crystal & space group & system & functional & remark & result & experimental value \\
\hline
Pt$_3$CoSi$_4$ & Pm, #6 & - & LAK & doubtful: it includes the strain energy of another functional's geometry & E$_f$ -0.52 eV atom⁻¹ & - \\
rhodium monogermanide (RhGe) & Pnma, #62 & - & r²SCAN & - & mean atomic volume 15.1 A^3/atom & volume = 15.01 Å³/atom (diffraction) \\
Hf$_3$Ge$_2$ & P4/mbm, #127 & - & r²SCAN & - & DOS near E$_F$ (about ±0.2 eV) 0.597 states/eV per atom & - \\
VMnNaF$_6$ & P4$_2$nm, #102 & - & LDA & - & calculated band gap E$_g$ 0.00 eV & - \\
In$_8$N$_7$As & Cm, #8 & +2% biaxial strain in the (100) plane & AM05 & - & DOS near E$_F$ (about ±0.4 eV) 0.056 states/eV per atom & - \\
H2FeO2 & - & sheet, -1% biaxial strain in its plane & MACE-MPA-0 (machine-learned potential) & without LO-TO splitting & highest Γ-point phonon frequency 3795 cm^-1 & - \\
GeZnSeTe & P-6m2 & - & rev-vdW-DF2 & - & unit cell dimension a 4.168 Å; lattice parameter c 16.16 Å; mass density 4.707 g/cm^3; nearest-neighbor distance averaged over all atoms 2.612 Å & - \\
Nb$_5$TiC$_3$N$_3$ & Cm, #8 & - & PBE & - & unit cell dimension a 13.65 Å; b 3.132 Å; lattice parameter c 6.292 Å; mass density 7.492 g/cm^3; nearest-neighbor distance averaged over all atoms 2.175 Å; conventional-cell β 103.3 ° & - \\
Ga3AlP4 & P3m1 & -1% uniaxial strain along [0001] & rSCAN & doubtful & electron effective mass 0.19 mₑ & - \\
Pb$_2$SeTe & P4/mmm, #123 & - & rSCAN & doubtful: it includes the strain energy of another functional's geometry & E$_f$ -0.54 eV atom⁻¹ & - \\
Cd$_2$K$_4$CS$_2$ & P4/mmm, #123 & at 2 GPa & PBE & - & DOS near E$_F$ (about ±0.2 eV) 0.468 states/eV per atom & - \\
Ga$_4$ZnCdO$_8$ & F$\bar{4}$3m, #216 & - & PBE & - & electron effective mass 0.22 mₑ & - \\
chromium diselenide (CrSe$_2$) & - & free-standing 2D crystal, +4% uniaxial strain in its plane, at right angles to a shortest lattice vector & LDA & - & WF 5.73 eV & - \\
zinc-blende SiGe & F$\bar{4}$3m, #216 & - & r²SCAN & without LO-TO splitting & highest Γ-point phonon frequency 416 cm^-1 & Si0.5Ge0.5 (diamond-type random alloy, Fd-3m): highest zone-centre phonon = 490 cm⁻¹ (film, 300 K, Raman scattering) \\
HfZrNbN3 & I4mm & -2% biaxial strain in the (110) plane & MACE-MPA-0 (machine-learned potential) & - & total energy per atom referenced to zero strain 17.94 meV per atom; mean in-plane stress σ$_∥$ (positive = tensile) -12.93 GPa & - \\
MoNb$_2$Si$_6$ & C222, #21 & -0.75% biaxial strain in the (001) plane & MACE-MPA-0 (machine-learned potential) & - & mean atomic volume 14.1 A^3/atom & - \\
In$_2$Cu$_3$Ni$_3$ & Pmm2, #25 & - & PET-OMat-S (machine-learned potential) & - & E$_f$ -0.04 eV atom⁻¹ & - \\
GeSi$_3$O$_8$ & C2/m, #12 & - & PET-OMat-S (machine-learned potential) & - & mean atomic volume 8.4 A^3/atom & - \\
zinc-blende tungsten monocarbide & - & - & PBE & - & unit cell dimension a 4.703 Å; mass density 12.51 g/cm^3; nearest-neighbor distance averaged over all atoms 2.036 Å & WC (P-6m2): density = 15.7 g/cm³ (pore-free) \\
Al$_2$NiCo & P4/mmm, #123 & - & optB86b-vdW & - & net spin moment 0.13 μB/atom & - \\
TaBiSr$_2$O$_6$ & I4/m, #87 & - & PW91 & doubtful: it includes the strain energy of another functional's geometry & E$_f$ -2.55 eV atom⁻¹ & - \\
Sc3AlO6 & Cm & +1.6% uniaxial strain along [010], other dimensions held & PBE & - & electron effective mass 1.69 mₑ & - \\
Al2AsSb & P-4m2 & - & RPBE+D3 & - & electron effective mass 0.14 mₑ & - \\
titanium orthosilicate (TiSiO$_4$) & Cmmm, #65 & - & r²SCAN & - & mean atomic volume 9.1 A^3/atom & - \\
wurtzite aluminium nitride & P6$_3$mc, #186 & +2% biaxial strain in the (0001) plane & MEAM (force field) & - & mean atomic volume 10.6 A^3/atom & unstrained AlN (P63mc): volume = 10.43 Å³/atom (diffraction) \\
FeSi-type ruthenium monosilicide & P2$_1$3, #198 & - & LDA & - & isotropic shear modulus μ (Hill approximation) 115.7 GPa; aggregate Young's modulus Y (VRH) 298.3 GPa; second-order elastic constant C$_{11}$ 343.6 GPa; second-order elastic constant C$_{12}$ 182.7 GPa; second-order elastic constant C$_{44}$ 147.6 GPa & - \\
platinum disulphide (PtS$_2$) & Pa$\bar{3}$, #205 & - & r2SCAN+D3(BJ) & - & DOS near E$_F$ (about ±0.4 eV) 0.629 states/eV per atom; isotropic shear modulus μ (Hill approximation) 54.45 GPa; aggregate Young's modulus Y (VRH) 146.0 GPa; E − E_1T 268.8 meV per atom; ν$_H$ 0.341; speed of sound (longitudinal, polycrystalline) 5.101 km/s & - \\
InGa5P3As3 & Cm & -2.25% biaxial strain in the (001) plane & LDA & - & electron effective mass 0.10 mₑ & - \\
Ti2HfCN2 & P3m1 & +1% uniaxial strain along [0001] & PBE & - & ⟨ε$_⊥$⟩ -0.237 % & - \\
TiNbSnSrO$_6$ & F$\bar{4}$3m, #216 & - & PBE & - & E$_f$ -2.53 eV atom⁻¹ & - \\
ZnCdSe$_2$ & P3m1, #156 & - & PET-MAD-S 1.6 (machine-learned potential) & without LO-TO splitting & highest Γ-point phonon frequency 208 cm^-1 & - \\
Co$_3$Ta & Pm$\bar{3}$m, #221 & on the lattice of FeCo3 & PET-OMat-S (machine-learned potential) & - & incompressibility 351 GPa & - \\